Calculated properties

| Crystal | Space group | Case | Method | Remark | Result | measured |
|---|---|---|---|---|---|---|
| AlB2-type niobium diboride | P6/mmm | - | r²SCAN | - | density of states within about 0.2 eV of the Fermi energy 0.327 states/eV per atom; mean magnitude of the group velocity on the Fermi surface 8.532 10⁵ m/s; modulus of rigidity (Hill average) 212.2 GPa; Young's modulus (Voigt–Reuss–Hill average) 513.8 GPa; second-order elastic constant C11 610.4 GPa; second-order elastic constant C12 120.3 GPa | Young's modulus 637 GPa (298 K) |
| fcc technetium | - | - | LDA | - | B0 340 GPa | Tc (hcp, P63/mmc): bulk modulus 281 GPa (polycrystal, 298 K) |
| ReGa2 | P63/mmc | - | PET-OMat-S (machine-learned potential) | - | volume per atom 16.5 Å3/atom | - |
| smithsonite (ZnCO3) | R-3c | - | PET-OMAD-S (machine-learned potential) | - | B0 127 GPa | bulk modulus 124 GPa (compression equation of state) |
| PbTe (lead telluride) | P-6m2 | - | PBE | - | formation enthalpy -0.28 eV atom⁻¹ | PbTe (B1, Fm-3m): formation enthalpy -73.2 kJ/mol (298 K) |
| Hf2ZrCN2 | P3m1 | - | PET-OMat-S (machine-learned potential) | - | volume per atom 12.2 Å3/atom | - |
| B1 magnesium sulfide | - | +2% (001) biaxial strain | PET-OMat-S (machine-learned potential) | - | volume per atom 18.4 Å3/atom | unstrained MgS (Fm-3m): volume 17.61 Å³/atom (diffraction) |
| rhombohedral KNbO3 | R3m | -1.5% biaxial strain in the (0001) plane | PBEsol | - | CBM effective mass 0.58 m₀ | - |
| Zr2TiC3 | P-3m1 | - | SevenNet-0 (machine-learned potential) | - | volume per atom 12.2 Å3/atom | - |
| HfVGe2 | P4/mmm | - | PBEsol | not the ground state | Drude plasma frequency for light polarized in the basal plane 3.141 eV; unscreened plasma frequency along c 3.664 eV; orientation-averaged ρλ product 14.29 10⁻¹⁶ Ω m²; product of resistivity and electron mean free path in the ab plane 15.76 10⁻¹⁶ Ω m²; ρ0λ along c 12.04 10⁻¹⁶ Ω m²; ν_VRH 0.387 | - |
| InTe | Fm-3m | at 4 GPa | PBEsol | - | electron-phonon resistivity at 300 K 12.2 uOhm cm | - |
| Y4Bi3As | Pm-3m | - | PBEsol | - | S-wave velocity of the polycrystalline material 2.231 km s⁻¹; Debye temperature from elastic constants 240.8 K | - |
| cubic boron nitride | - | -3% (110) biaxial strain | GLLB-SC | - | calculated bandgap 6.11 eV | unstrained BN (cubic, F-43m): band gap 6.0 eV (uncertainty 0.5 eV, X-ray emission spectra) |
| ZB indium phosphide | - | at 6 gigapascals | PBEsol | - | second-order elastic constant C44 43.20 GPa; ν_VRH 0.350; speed of sound (longitudinal, polycrystalline) 5.118 km s⁻¹; S-wave velocity of the polycrystalline material 2.456 km s⁻¹; Debye temperature from elastic constants 287.0 K | InP (F-43m) at ambient pressure: C44 46 GPa (single crystal, 298 K), transverse speed of sound 3.1 km/s; InP (zincblende, F-43m): Poisson's ratio 0.369 (single crystal, 300 K, stress and transverse strain within {111} plane, from measured elastic constants, ultrasonic wave velocities); InP (zincblende, F-43m) at ambient pressure: longitudinal speed of sound 5.13 km/s (300 K), Debye temperature 321 K (300 K) |
| Zr2CN | P4/mmm | - | PET-OMAD-S (machine-learned potential) | - | B0 231 GPa | - |
| NiRuAl2 | Fm-3m | - | PBEsol | - | density of states within about 0.4 eV of the Fermi energy 0.363 states/eV per atom; modulus of rigidity (Hill average) 92.70 GPa; Young's modulus (Voigt–Reuss–Hill average) 240.2 GPa; highest Γ-point phonon frequency of the simulation cell 347.9 cm^-1; enthalpy of mixing ΔH_mix from the Pm-3m end members RuAl and NiAl -26.45 meV per atom; ν_VRH 0.296 | - |
| wurtzite BP | P63mc | +2.4% biaxial strain in the (11-20) plane | LDA | - | harmonic mean of the directional hole effective masses 0.364 m₀ | - |
| rock-salt ZrC | Fm-3m | - | BLYP | - | density of states within about 0.4 eV of the Fermi energy 0.165 states/eV per atom; direction-averaged Drude plasma frequency 3.032 eV; orientation-averaged ρλ product 33.73 10⁻¹⁶ Ω m² | - |
| MgZnO2 | P4/mmm | +2.4% biaxial strain in the (110) plane, other dimensions held | WC | - | calculated lowest direct band-gap energy E_dir 2.365 eV | MgZnO2 (alloy, P63mc): band gap 4.5 eV (film) |
| Nb2Fe2SbAs | P-4m2 | - | PBEsol | - | speed of sound (longitudinal, polycrystalline) 6.107 km s⁻¹; S-wave velocity of the polycrystalline material 3.311 km s⁻¹; Debye temperature from elastic constants 436.7 K | - |
| NiAs-type nickel antimonide | - | - | PBEsol | without LO-TO splitting | maximum zone-center phonon frequency (no LO-TO splitting) 266 cm^-1 | - |
| hawleyite (cadmium sulfide) | - | - | Stillinger-Weber (force field) | - | B0 61 GPa | CdS (P63mc): bulk modulus 59 GPa |
| zincblende aluminum phosphide | F-43m | +1.6% (110) biaxial strain | WC | - | volume per atom 20.9 Å3/atom | - |
| B2 RuAl | Pm-3m | - | LDA | without LO-TO splitting | maximum zone-center phonon frequency (no LO-TO splitting) 327 cm^-1 | - |